Computed values

We ran GFN1-xTB (tight binding) on WSSe (P-6m2) (+2.4% biaxial strain in the (0001) plane, other dimensions held) and found that its strain energy is 13.74 meV per atom and its ⟨σ∥⟩ (tension positive) is 4.857 GPa.
We ran HSE06@PBE on Ga3AlN4 (Pm) (-3% biaxial strain in the (001) plane, other dimensions held) and found that its computed energy gap is 4.20 eV. Experimentally, Al0.25Ga0.75N (alloy, amorphous) has an optical gap of 4.1 eV (film, from transmission cutoff near 300 nm, UV-visible transmission).
When 10H-SiC (P3m1) (+1% uniaxial strain along [0001]) is calculated with Vashishta (force field), the volume is 10.4 Å³ per atom. In experiments on unstrained SiC (P3m1), the volume is 10.34 Å³/atom (diffraction).
We ran DFT-PBEsol on LiZn (R-3m) (pressure: 1.5 GPa) and found that its N(E) within ~0.2 eV of EF is 0.325 states/eV per atom and its mean magnitude of the group velocity on the Fermi surface is 9.778 10⁵ m/s.
We ran DFT-PBEsol on a two-dimensional (2D) nanosheet of Al2SeS (under an in-plane biaxial strain of +2%) and found that its me* is 0.48 m_0.
When Sc6BN7 (C2/m) is calculated with SevenNet-0 (machine-learned potential) (remark: without LO-TO splitting), the highest optical phonon frequency at Γ is 751 1/cm.
We ran DFT-PBEsol on WS2 (P21/c) (under uniaxial strain of -3% in the [001] direction) and found that its N(E) within ~0.4 eV of EF is 0.238 states/eV per atom, its strain energy is 9.047 meV per atom and its uniaxial stress (+ tensile, − compressive) is -5.984 GPa.
We ran PBE+D3(BJ) on CuAu-ordered InGaSb2 (P-4m2) (-1% biaxial strain in the (001) plane) (remark: without LO-TO splitting) and found that its highest optical phonon frequency at Γ is 206 1/cm.
We ran SCAN on InGaP2 (P3m1) and found that its computed energy gap is 0.81 eV. As measured, InGaP2 (phase not stated) has a band gap of 1.83 eV (p-type layer in tandem cell).
We ran DFT-PBEsol on InGa2P3 (P3m1) (under uniaxial strain of -1% in the [0001] direction) and found that its lattice constant a is 3.957 Å, its unit cell dimension c is 9.618 Å, its crystal density is 4.420 g/cm3, its nearest-neighbor distance averaged over all atoms is 2.374 Å, its shortest In–neighbor distance in the first coordination shell is 2.476 Å and its longest center-to-vertex distance in the In coordination polyhedron is 2.526 Å.
We ran PBE+D3(BJ) on InSbCl3I3 (P3) and found that its formation enthalpy is -0.89 eV per atom.
We ran DFT (LDA) on SnGeSb4Te8 (C2/m) (biaxially strained by -1.6% in the (100) plane) and found that its N(E) within ~0.4 eV of EF is 0.431 states/eV per atom.
When VPb2 (P6222) is calculated with WC, the N(E) within ~0.2 eV of EF is 0.821 states/eV per atom, the electron spin polarization in an energy window around EF is 14.52 % and the highest spin moment of any atom is 1.671 Bohr magnetons.
We ran DFT-PBE on HfCu (R-3m) and found that its N(E) within ~0.2 eV of EF is 1.113 states/eV per atom and its mean magnitude of the group velocity on the Fermi surface is 3.298 10⁵ m/s.
When beta-HgS (F-43m) is calculated with DFT-PBEsol, the bulk modulus B0 is 60 GPa. Experimentally, HgS (phase not stated) has a bulk modulus of 68.6 GPa.
When tetragonal ZrO2 is calculated with DFT-PBE, the computed minimum direct band gap is 4.115 eV. As measured, ZrO2 (tetragonal, P42/nmc) has a smallest direct gap of 5.87 eV (film, nanostructure, 5 nm layers in Al2O3 nanolaminate, Al2O3 absorption subtracted, optical transmission and reflection).
We ran DFT (r2SCAN) on GaAlP2 (P-4m2) ((001) plane strained biaxially by +2%, remaining dimensions unchanged) and found that its strain energy is 9.644 meV per atom and its ⟨σ∥⟩ (tension positive) is 3.749 GPa.
We ran DFT (r2SCAN) on Bi2TiFeO6 (Amm2) and found that its volume is 14.3 Å³ per atom.
When Ga5P2As3 (R3m) is calculated with DFT-PBEsol, the lattice constant a is 3.938 Å, the unit cell dimension c is 48.25 Å, the crystal density is 4.884 g/cm3, the nearest-neighbor distance averaged over all atoms is 2.391 Å, the shortest Ga–neighbor distance in the first coordination shell is 2.356 Å and the longest center-to-vertex distance in the Ga coordination polyhedron is 2.450 Å.
We ran DFT-PBEsol on In3GaO6 (R3) and found that its volume is 11.9 Å³ per atom.
We ran DFT (LDA) on AuBi3 (P4/mmm) and found that its computed energy gap is 0.00 eV.
When face-centered cubic Zr is calculated with MACE-MPA-0 (machine-learned potential), the volume is 23.3 Å³ per atom. In experiments on Zr (Im-3m), the volume is 23.72 Å³/atom (diffraction).
When Hf2ZrSe4Te2 (P3m1) (biaxially strained by +1% in the (0001) plane) is calculated with r2SCAN+D3(BJ), the N(E) within ~0.2 eV of EF is 0.177 states/eV per atom, the strain energy is 1.667 meV per atom and the ⟨σ∥⟩ (tension positive) is 1.047 GPa.
We ran DFT-PBE on MgZnO2 (P3m1) (-2% uniaxial strain along [0001]) and found that its strain averaged over the two transverse directions is 0.619 %.